Computed values

| Crystal | Symmetry | System | Method | Remark | Result | lab value |
|---|---|---|---|---|---|---|
| AcHgO6I | P312, No. 149 | ε_biax = +3% in the (0001) plane, all other strains zero | GGA-PBEsol | - | calculated smallest direct gap 1.296 eV | - |
| KRbMg3GeP4 | P2 | -2.4% uniaxial strain along [001] | RS-DDH | - | calculated smallest direct gap 2.279 eV | - |
| Ag3AuSe2 | R-3c | - | GGA-PBEsol | doubtful: the gap is so narrow that the bands may be crossed or inverted | calculated smallest direct gap 0.472 eV | Ag3AuSe2 (I4132): band gap 0.9 eV (powder, diffuse reflectance) |
| AgHSe | Aem2, No. 39 | - | HSE06+D3(BJ) | doubtful: it relaxed to a cell whose proportions differ from the given one's by over 8% | calculated smallest direct gap 2.480 eV | - |
| lanthanum lutetium yttrium oxide LaLuY2O6 | Pm, No. 6 | - | r²SCAN | - | calculated smallest direct gap 4.514 eV | - |
| TiZrS3Se | Cm, No. 8 | - | HSE06+D3(BJ) | - | calculated smallest direct gap 0.776 eV; hole mass (harmonic mean over directions) 0.337 m_e | - |
| yttrium indium sulfide YInS3 | Pnma, No. 62 | - | r²SCAN+D3(BJ)-ATM | - | calculated smallest direct gap 2.171 eV | - |
| Ca3SeC3 | P-6m2, No. 187 | - | HISS | - | calculated smallest direct gap 3.094 eV | - |
| rubidium strontium tantalum oxide RbSr2TaO5 | Immm, No. 71 | - | evGW0@r²SCAN | - | calculated smallest direct gap 5.515 eV | - |
| MgO (magnesia) | R3m, No. 160 | - | r²SCAN | - | calculated smallest direct gap 4.265 eV | MgO (rocksalt, Fm-3m): band gap 7.5 eV (approximate value) |
| ordered Ga0.25Al0.75Sb | P-4m2, No. 115 | - | HSE | - | calculated smallest direct gap 1.537 eV | - |
| TiO2-II | Pbcn | -1.5% biaxial strain in the (001) plane, other dimensions held | TPSS | - | calculated smallest direct gap 2.976 eV | unstrained TiO2 (anatase, I41/amd): smallest direct gap 3.5 eV |
| AlAsSiSe | P3m1 | +2% uniaxial strain along [11-20], other dimensions held | LDA | - | calculated smallest direct gap 1.006 eV | - |
| aluminum tin selenide Al2SnSe | I-42d, No. 122 | biaxial ε∥ = +1%, (110) plane | M08-SO | - | calculated smallest direct gap 3.360 eV | - |
| ordered K0.75Rb0.25Br | Cmmm, No. 65 | - | HSE | - | calculated smallest direct gap 5.418 eV | - |
| ZnCdSSe | Cm | - | GW (G0W0@HSE06) | - | calculated smallest direct gap 2.547 eV | Cd0.5Zn0.5S0.5Se0.5 (wurtzite, P63mc): band gap 2.45 eV (film, 300 K, optical transmission) |